wulfenite (lead molybdate) was studied in PET-OMat-S (machine-learned potential), where its mean lattice thermal conductivity at 300 K equals 0.879 W/(m K), its lattice thermal conductivity across the c axis at 300 K equals 0.923 W/(m K), its lattice thermal conductivity along the c axis at 300 K equals 0.789 W/(m K) and its mean lattice thermal conductivity at 300 K with a single isotope of each element equals 0.881 W/(m K). When PbMoO4 (I41/a) is measured, the thermal conductivity is 1.5 W/(m K) (same along a and c), the thermal conductivity is 1.5 W/(m K) (295 K, quoted from Pinnow et al.) and the thermal conductivity is 1.5 W/(m K) (along c).